Task: estimate the PBE result for ordered Ba0.5Sr0.5TiO3 in P4/mmm.
Answer: theoretical density 5.495 g/cm³, nearest-neighbor distance averaged over all atoms 2.142 Å, length of lattice vector a 3.979 Å, c-axis lattice parameter 7.954 Å and ⟨d_NN⟩ (Ti site, 6-fold coordination) 1.989 Å

Q: What does PBE give for FeNiB in Cm?
A: The magnetic moment per atom is 0.73 μB/atom.

Task: estimate the PBEsol result for HfVO4 in I-4m2 (spins antiparallel between neighbouring (110) planes).
Answer: maximum spin magnetic moment on a single atom 0.588 Bohr magnetons and energy relative to the ferromagnetically initialized configuration 73.32 meV per V atom

Task: estimate the PET-OMat-S (machine-learned potential) result for PtNiGeSi in P2_1 (biaxially strained by +3% in the (100) plane).
Answer: volume per atom 14.8 Å³ per atom

Q: What does r2SCAN give for Si2CGe in P-4m2 (-1% strain applied along the [110] axis) (remark: doubtful)?
A: The D(E) averaged from about 0.2 eV below to about 0.2 eV above E_F is 0.041 states/eV per atom.

Q: What does PBEsol give for FeB-type TiSi in Pnma (+3% uniaxial strain along [010])?
A: The volume per atom is 14.8 Å³ per atom.

Task: estimate the PET-OMAD-S+D3(BJ) (machine-learned potential) result for SnPtS4 in P-3m1 (remark: doubtful: it relaxed to a cell whose proportions differ from the given one's by over 8%; without LO-TO splitting).
Answer: maximum zone-center phonon frequency (no LO-TO splitting) 338 cm⁻¹

Q: What does SevenNet-l3i5 (machine-learned potential) give for ordered Sr0.5Ca0.5ZrO3 in Pmm2?
A: The E_form is -3.16 eV per atom.

Q: What does rigid-ion Morse (force field) give for ZrGe2O6 in C222?
A: The volume per atom is 20.2 Å³ per atom.

Task: estimate the PW91 result for Al6Ga2P7N in Cm (+3% shear strain between [001] and [010]) (remark: doubtful: it includes the strain energy of another functional's geometry).
Answer: E_strain 2.256 meV/atom

Task: estimate the rev-vdW-DF2 result for MnSnO2Br2 in Pmm2.
Answer: D(E) averaged from about 0.4 eV below to about 0.4 eV above E_F 0.234 states/eV per atom and maximum spin magnetic moment on a single atom 4.276 Bohr magnetons

Task: estimate the PET-MAD-S 1.6 (machine-learned potential) result for CoNiSi4 in P4/mmm (biaxially strained by -2% in the (001) plane).
Answer: lowest optical phonon frequency at Γ (imaginary shown as negative) 211.6 cm⁻¹

Q: What does vdW-DF2 give for InY6Li in P-6m2?
A: The K_0 is 38 GPa.

Q: What does PBE give for Ti2NbN3 in I4/mmm (biaxially strained by +2.4% in the (001) plane)?
A: The D(E) averaged from about 0.2 eV below to about 0.2 eV above E_F is 0.458 states/eV per atom.

Task: estimate the PBEsol result for Pt3In5Al in P3m1 (-1% strain applied along the [0001] axis).
Answer: average lateral strain 0.367 %

Q: What does optB88-vdW give for Mg2Cu3O5 in Imm2?
A: The D(E) averaged from about 0.2 eV below to about 0.2 eV above E_F is 0.818 states/eV per atom.

Task: estimate the Stillinger-Weber (force field) result for ordered Cd0.5Zn0.5Se0.5Te0.5 in Pmm2 (biaxially strained by -2.4% in the (100) plane).
Answer: volume per atom 27.3 Å³ per atom

Task: estimate the PBE result for wurtzite silicon carbide (-3% strain applied along the [1-100] axis).
Answer: length of lattice vector a 3.028 Å, c-axis lattice parameter 5.084 Å, theoretical density 3.240 g/cm³, nearest-neighbor distance averaged over all atoms 1.864 Å, shortest bond length from Si to its first coordination sphere 1.864 Å and longest Si–neighbour distance in the first coordination sphere 1.903 Å
Experimentally, unstrained SiC (2H wurtzite, P63mc) has a density of 3.2 g/cm³ (single crystal, X-ray density, X-ray diffraction). Experimentally, unstrained SiC (2H, P63mc) has a = 3.08 Å (approximate value).

Task: estimate the r2SCAN result for MgZnO2 in Pm.
Answer: E_form -2.28 eV per atom

Task: estimate the TPSS result for Mn2SSe in P3m1 (+1.6% biaxial strain in the (10-10) plane) (remark: not the ground state).
Answer: average electron speed at the Fermi level 1.523 10⁵ m/s and maximum spin magnetic moment on a single atom 4.372 Bohr magnetons

Task: estimate the r2SCAN result for VReS2Te2 in P-6m2 (remark: doubtful: it includes the strain energy of another functional's geometry).
Answer: E_form -0.36 eV per atom

Task: estimate the PBEsol result for lead(II) sulfide in Fm-3m (in the PbSe lattice).
Answer: modulus of rigidity (Hill average) 27.16 GPa, E_Hill 65.79 GPa, single-crystal elastic constant C11 91.05 GPa, single-crystal elastic constant C12 11.45 GPa, single-crystal elastic constant C44 20.93 GPa and VRH Poisson's ratio 0.211
In the lab, unstrained PbS (Fm-3m) shows a Young's modulus of 70.2 GPa (300 K, ultrasonic pulse-echo), a C44 of 23 GPa (300 K) and a Poisson's ratio of 0.27 (polycrystal, PECS sintered). In the lab, unstrained PbS (cubic, Fm-3m) shows a shear modulus of 33 GPa (293 K, polycrystal average from single-crystal data). In the lab, unstrained PbS (galena, Fm-3m) shows a C12 of 29.8 GPa (single crystal, 298 K). In the lab, unstrained PbS (rock salt, Fm-3m) shows a C11 of 127 GPa (300 K).

Task: estimate the BLYP+D3(BJ) result for silicon dioxide in P6_222.
Answer: E_form -2.73 eV per atom
As measured, SiO2 (tridymite) has a formation enthalpy of -217.1 kcal/mol, or -3.138 eV/atom.

Task: estimate the r2SCAN result for HgCdSeTe in Pmm2 (-1.5% biaxial strain in the (010) plane).
Answer: length of lattice vector a 4.446 Å, b lattice parameter 4.584 Å, c-axis lattice parameter 6.236 Å, theoretical density 6.789 g/cm³, nearest-neighbor distance averaged over all atoms 2.714 Å and shortest bond length from Cd to its first coordination sphere 2.675 Å